First-principles data

With r2SCAN+D3(BJ)-ATM, we obtain for CsClF2 (Pnnm) a cell volume per atom of 26 Å3/atom.
Calculations on BaAuSi2P3 (P21/m) with MACE-MPA-0 (machine-learned potential) yield a heat of formation of -0.4 eV atom⁻¹.
With hybrid DFT (HSE06), we obtain for Nb2Ni (I4/mcm) (+0.8% isotropic strain within the (100) plane) (remark: without LO-TO splitting) a highest Γ-point phonon frequency of 326 cm⁻¹.
Calculations on Cu2InSb2 (P-3m1) with DFT (r2SCAN) yield a DOS within ~0.2 eV of E_F of 0.369 states/eV per atom, a Drude plasma energy ħω_p averaged over directions of 6.087 eV, a Drude ħω_p (ab-plane component) of 6.475 eV, a c-axis unscreened plasma energy of 5.226 eV, a (ρλ)_avg over directions of 13.47 10⁻¹⁶ Ω m² and a bulk resistivity × MFP, basal plane of 11.83 10⁻¹⁶ Ω m².
Calculations on NaLi2TaSSe3 (Cm) with DFT (r2SCAN) yield a heat of formation of -1.2 eV atom⁻¹.
As measured, unstrained Bi2Te3 (R-3m) has a highest zone-centre phonon of 137.6 cm⁻¹ (4 K, Raman scattering). Calculations on rhombohedral Bi2Te3 (-3.6% axial strain along [1-100] at fixed cross-section) with r2SCAN+D3(BJ) (remark: without LO-TO splitting) yield a highest Γ-point phonon frequency of 152 cm⁻¹.
Calculations on Ti3Zn2Ga (P4/mmm) with DFT (PBEsol) yield a bulk resistivity × MFP, basal plane of 7.601 10⁻¹⁶ Ω m², an out-of-plane (c-axis) ρλ product of 18.77 10⁻¹⁶ Ω m² and an isotropic Poisson ratio (VRH) of 0.306.
With DFT (r2SCAN), we obtain for FrBrCl (C2/m) an electron effective mass m* of 1.32 m_e.
As measured, MgTiO3 (R-3) has a volume of 10.25 Å³/atom (diffraction). Calculations on LiNbO3-type MgTiO3 with DFT (PBEsol) yield a cell volume per atom of 10 Å3/atom.
With DFT (r2SCAN), we obtain for Al7As2Sb5 (R3m) a harmonic average of the effective mass of holes over crystal directions of 0.229 m_e.
Calculations on VW (Fd-3m) ((111) biaxial strain, ε_∥ = +1.5%, ε_⊥ = 0) with LDA (VWN) yield a DOS within ~0.2 eV of E_F of 0.934 states/eV per atom and a mean magnitude of the group velocity on the Fermi surface of 4.991 10⁵ m/s.
Calculations on 1T-VS2 with HSE06+D3(BJ) yield a cell volume per atom of 16 Å3/atom.
Calculations on Tl3BiSe3 (R3m) with hybrid DFT (HSE06) yield a computed lowest direct band-gap energy E_dir of 1.143 eV.
Calculations on Pd9AlIn2 (Immm) (+1.6% isotropic strain within the (001) plane) with DFT (PBEsol) yield a wavenumber of the lowest-lying optical phonon at the Brillouin zone centre (negative if imaginary) of 58.55 cm⁻¹.
Calculations on Sn2VS3Se3 (P3m1) (under 1 GPa pressure) with r2SCAN+rVV10 yield an a of 3.634 Å, a lattice parameter c of 17.53 Å, a crystallographic density D_x of 5.148 g/cc, an average nearest-neighbor distance ⟨d_NN⟩ of 2.551 Å and a mean bond length between the V site and its 6 nearest neighbours of 2.494 Å.
With DFT (PBEsol), we obtain for BeZnTe2 (P-4m2) (under uniaxial strain of +1.6% in the [110] direction) a cell volume per atom of 25 Å3/atom.
Calculations on Ti3MoCuNi (I4/mmm) (+2% isotropic strain within the (110) plane) with HSE12s yield a computed band-gap energy of 0.0 eV.
With MACE-MPA-0 (machine-learned potential), we obtain for Ga2PSb (R3m) (+1.2% biaxial strain in the (0001) plane) a cell volume per atom of 26 Å3/atom.
Calculations on Ca2LuWO6 (C2/m) with DFT (r2SCAN) yield a heat of formation of -3.1 eV atom⁻¹.
With WC, we obtain for Ca2Au2PSb (P3m1) a cell volume per atom of 22 Å3/atom.
Calculations on Sr2GeO4 (P21/m) (at 4 GPa) with DFT (PBEsol) yield a cell volume per atom of 15 Å3/atom.
Calculations on Cd4Se3Te (P3m1) with PET-MAD-S 1.6 (machine-learned potential) yield a heat of formation of -0.7 eV atom⁻¹.
With hybrid DFT (HSE06), we obtain for Pb2HfZrO6 (P1) (at 3 GPa) a cell volume per atom of 14 Å3/atom.
Calculations on LaAu2B2C (I4/mmm) with DFT (PBEsol) yield an elastic tensor component C33 of 283.8 GPa, an elastic tensor component C44 of 59.96 GPa, an isotropic Poisson ratio (VRH) of 0.324, a v_L (polycrystal) of 4.769 km s⁻¹, an aggregate shear-wave velocity V_S of 2.436 km s⁻¹ and an elastic Debye temperature θ_D of 335.5 K.
Calculations on ZrCoZn (Cmcm) (+1.6% axial strain along [001] at fixed cross-section) with DFT (PBEsol) yield a DOS within ~0.2 eV of E_F of 0.595 states/eV per atom, an elastic strain energy of 2.782 meV atom⁻¹ and a longitudinal stress in uniaxial tension (+) or compression (−) of 3.584 GPa.
With HSE03+SOC, we obtain for Zr3SSeTe4 (P3m1) (-2% biaxial strain in the (0001) plane) a computed band-gap energy of 0.0 eV.
Calculations on Zr4Si4SeS3 (I4mm) with DFT (PBEsol) yield a computed band-gap energy of 0.0 eV.
With MACE-MPA-0+D3(BJ) (machine-learned potential), we obtain for Sr2TeBr2 (R-3m) (under uniaxial strain of +0.75% in the [0001] direction) a cell volume per atom of 37 Å3/atom.
As measured, unstrained GaP (F-43m) has an electronic permittivity of 9.11 and a refractive index of 3.3 (at 1-2 THz). With r2SCAN+D3(BJ)-ATM, we obtain for wurtzite GaP (P63mc) (-0.75% isotropic strain within the (10-10) plane) a wavenumber of the lowest-lying optical phonon at the Brillouin zone centre (negative if imaginary) of 78.93 cm⁻¹, a mean high-frequency relative permittivity of 9.111 and a direction-averaged n(0) of 3.018.
Calculations on In2Al2N3Sb (Pm) with PET-OMat-S (machine-learned potential) (remark: without LO-TO splitting) yield a highest Γ-point phonon frequency of 687 cm⁻¹.
Calculations on KRbNa2Se2 (P4mm) with PET-OMat-S+D3(BJ) (machine-learned potential) yield a heat of formation of -1.1 eV atom⁻¹.
With hybrid DFT (HSE06), we obtain for Zr2As (I4/mmm) (under uniaxial strain of -2% in the [001] direction) a DOS within ~0.2 eV of E_F of 0.502 states/eV per atom, an elastic strain energy of 5.974 meV atom⁻¹ and a longitudinal stress in uniaxial tension (+) or compression (−) of -4.801 GPa.